DFT results

With HSE06 with spin-orbit coupling, we obtain for In₃SeCl₇ [P3m1] a fraction of the CBM spin texture along a single axis (HSE06) of 50 %, a conduction-band-edge spin splitting calculated with HSE06 of 1 meV, a HSE06 band gap including spin-orbit coupling of 3.71 eV, a spin splitting at the top of the valence band with the HSE06 hybrid functional of 39 meV, a Rashba parameter at the conduction band minimum (HSE06) of 0.10 eV Å and an overall weight of one spin axis in the CB-edge spin texture with the HSE06 hybrid functional of 50 %.
With HSE06 with spin-orbit coupling, we obtain for CdIBr [Pmc21] a fraction of the CBM spin texture along a single axis (HSE06) of 75 %, a conduction-band-edge spin splitting calculated with HSE06 of 12 meV, a HSE06 band gap including spin-orbit coupling of 3.14 eV, a uniaxial share of the spin texture around the valence band maximum, calculated with HSE06 of 66 %, a spin splitting at the top of the valence band with the HSE06 hybrid functional of 47 meV and a Rashba parameter at the conduction band minimum (HSE06) of 0.43 eV Å.
With HSE06 with spin-orbit coupling, we obtain for AlGaTe₂ [I4cm] a fraction of the CBM spin texture along a single axis (HSE06) of 50 %, a conduction-band-edge spin splitting calculated with HSE06 of 0.000 meV, a HSE06 band gap including spin-orbit coupling of 0.60 eV, a spin splitting at the top of the valence band with the HSE06 hybrid functional of 2 meV, a Rashba parameter at the conduction band minimum (HSE06) of 0.14 eV Å and an overall weight of one spin axis in the CB-edge spin texture with the HSE06 hybrid functional of 50 %.
With HSE06 with spin-orbit coupling, we obtain for Cs3BiTeO6 [R3m] a fraction of the CBM spin texture along a single axis (HSE06) of 50 %, a conduction-band-edge spin splitting calculated with HSE06 of 406 meV, a HSE06 band gap including spin-orbit coupling of 2.61 eV, a spin splitting at the top of the valence band with the HSE06 hybrid functional of 0.000 meV, a Rashba parameter at the conduction band minimum (HSE06) of 1.45 eV Å and a HSE06 Rashba coefficient αR at the VBM of 0.02 eV Å.
Calculations on SbPoCl [P6₃mc] with HSE06 with spin-orbit coupling yield a fraction of the CBM spin texture along a single axis (HSE06) of 53 %, a conduction-band-edge spin splitting calculated with HSE06 of 0.000 meV, a HSE06 band gap including spin-orbit coupling of 0.07 eV, a uniaxial share of the spin texture around the valence band maximum, calculated with HSE06 of 50 %, a spin splitting at the top of the valence band with the HSE06 hybrid functional of 60 meV and a Rashba parameter at the conduction band minimum (HSE06) of 0.06 eV Å.
Calculations on diantimony tritelluride [R3m] with HSE06 with spin-orbit coupling yield a fraction of the CBM spin texture along a single axis (HSE06) of 50 %, a conduction-band-edge spin splitting calculated with HSE06 of 102 meV, a HSE06 band gap including spin-orbit coupling of 0.19 eV, a uniaxial share of the spin texture around the valence band maximum, calculated with HSE06 of 50 %, a spin splitting at the top of the valence band with the HSE06 hybrid functional of 84 meV and a Rashba parameter at the conduction band minimum (HSE06) of 1.94 eV Å. When Sb2Te3 (R-3m) is measured, the band gap is 0.28 eV.
With HSE06 with spin-orbit coupling, we obtain for Hg₂PbS₃ [C2] a fraction of the CBM spin texture along a single axis (HSE06) of 98 %, a conduction-band-edge spin splitting calculated with HSE06 of 109 meV, a HSE06 band gap including spin-orbit coupling of 1.89 eV, a spin splitting at the top of the valence band with the HSE06 hybrid functional of 17 meV, a Rashba parameter at the conduction band minimum (HSE06) of 1.04 eV Å and an overall weight of one spin axis in the CB-edge spin texture with the HSE06 hybrid functional of 74 %.
Calculations on Pb₂NaKO₃ [P1] with HSE06 with spin-orbit coupling yield a fraction of the CBM spin texture along a single axis (HSE06) of 70 %, a conduction-band-edge spin splitting calculated with HSE06 of 201 meV, a HSE06 band gap including spin-orbit coupling of 1.81 eV, a uniaxial share of the spin texture around the valence band maximum, calculated with HSE06 of 59 %, a spin splitting at the top of the valence band with the HSE06 hybrid functional of 6 meV and a Rashba parameter at the conduction band minimum (HSE06) of 1.39 eV Å.
Calculations on tungsten tetrachloride oxide [I4] with HSE06 with spin-orbit coupling yield a fraction of the CBM spin texture along a single axis (HSE06) of 49 %, a conduction-band-edge spin splitting calculated with HSE06 of 10 meV, a HSE06 band gap including spin-orbit coupling of 2.86 eV, a spin splitting at the top of the valence band with the HSE06 hybrid functional of 16 meV, a HSE06 linear spin-splitting constant α_CBM of 0.16 eV Å and an overall weight of one spin axis in the CB-edge spin texture with the HSE06 hybrid functional of 49 %.
With HSE06 with spin-orbit coupling, we obtain for Pb2Pt3Se6 [P3m1] a fraction of the CBM spin texture along a single axis (HSE06) of 50 %, a conduction-band-edge spin splitting calculated with HSE06 of 5 meV, a HSE06 band gap including spin-orbit coupling of 0.55 eV, a spin splitting at the top of the valence band with the HSE06 hybrid functional of 85 meV, a HSE06 linear spin-splitting constant α_CBM of 0.20 eV Å and an overall weight of one spin axis in the CB-edge spin texture with the HSE06 hybrid functional of 50 %.
With HSE06 with spin-orbit coupling, we obtain for 4H-PbI2 [P63mc] a fraction of the CBM spin texture along a single axis (HSE06) of 50 %, a conduction-band-edge spin splitting calculated with HSE06 of 0.000 meV, a HSE06 band gap including spin-orbit coupling of 2.02 eV, a uniaxial share of the spin texture around the valence band maximum, calculated with HSE06 of 50 %, a spin splitting at the top of the valence band with the HSE06 hybrid functional of 1 meV and a Rashba parameter at the conduction band minimum (HSE06) of 0.10 eV Å. Experiment gives PbI2 (P63mc) a band gap of 2.54 eV (nanostructure, 6 nm, 4 K, band-edge exciton photoluminescence peak wavelength).
With HSE06 with spin-orbit coupling, we obtain for ZrTe3Cl6 [P2] a fraction of the CBM spin texture along a single axis (HSE06) of 74 %, a conduction-band-edge spin splitting calculated with HSE06 of 84 meV, a HSE06 band gap including spin-orbit coupling of 1.83 eV, a uniaxial share of the spin texture around the valence band maximum, calculated with HSE06 of 91 %, a spin splitting at the top of the valence band with the HSE06 hybrid functional of 82 meV and a HSE06 linear spin-splitting constant α_CBM of 0.49 eV Å.
With HSE06 with spin-orbit coupling, we obtain for Sn₂Pt₃Se₆ [R3m] a fraction of the CBM spin texture along a single axis (HSE06) of 53 %, a conduction-band-edge spin splitting calculated with HSE06 of 30 meV, a HSE06 band gap including spin-orbit coupling of 1.09 eV, a spin splitting at the top of the valence band with the HSE06 hybrid functional of 0.000 meV, a HSE06 linear spin-splitting constant α_CBM of 0.54 eV Å and a linear-in-k spin-splitting parameter of the valence band edge from HSE06 of 0.01 eV Å.
With HSE06 with spin-orbit coupling, we obtain for bismuth tellurium bromide [P3m1] a fraction of the CBM spin texture along a single axis (HSE06) of 50 %, a conduction-band-edge spin splitting calculated with HSE06 of 147 meV, a HSE06 band gap including spin-orbit coupling of 0.50 eV, a uniaxial share of the spin texture around the valence band maximum, calculated with HSE06 of 50 %, a spin splitting at the top of the valence band with the HSE06 hybrid functional of 169 meV and a Rashba parameter at the conduction band minimum (HSE06) of 2.68 eV Å. In experiments on it, the band gap is 0.47 eV (295 K, indirect, absorption edge).
Calculations on Swarts reagent [Ama2] with HSE06 with spin-orbit coupling yield a fraction of the CBM spin texture along a single axis (HSE06) of 100 %, a conduction-band-edge spin splitting calculated with HSE06 of 246 meV, a HSE06 band gap including spin-orbit coupling of 5.58 eV, a uniaxial share of the spin texture around the valence band maximum, calculated with HSE06 of 69 %, a spin splitting at the top of the valence band with the HSE06 hybrid functional of 20 meV and a Rashba parameter at the conduction band minimum (HSE06) of 1.11 eV Å. Experiment gives it an optical gap of 4.3 eV (UV-vis-NIR absorption edge).
Calculations on chalcopyrite AISe with HSE06 with spin-orbit coupling yield a fraction of the CBM spin texture along a single axis (HSE06) of 50 %, a conduction-band-edge spin splitting calculated with HSE06 of 0.000 meV, a HSE06 band gap including spin-orbit coupling of 0.97 eV, a uniaxial share of the spin texture around the valence band maximum, calculated with HSE06 of 50 %, a spin splitting at the top of the valence band with the HSE06 hybrid functional of 10 meV and a HSE06 valence-band split-off energy of 0.285 eV. Experimentally, AgInSe2 (I-42d) has a band gap of 1.24 eV (chalcopyrite, 300 K).
Calculations on SrCaZnBiAs [Ima2] with HSE06 with spin-orbit coupling yield a fraction of the CBM spin texture along a single axis (HSE06) of 97 %, a conduction-band-edge spin splitting calculated with HSE06 of 3 meV, a HSE06 band gap including spin-orbit coupling of 0.30 eV, a uniaxial share of the spin texture around the valence band maximum, calculated with HSE06 of 75 %, a spin splitting at the top of the valence band with the HSE06 hybrid functional of 12 meV and a Rashba parameter at the conduction band minimum (HSE06) of 0.13 eV Å.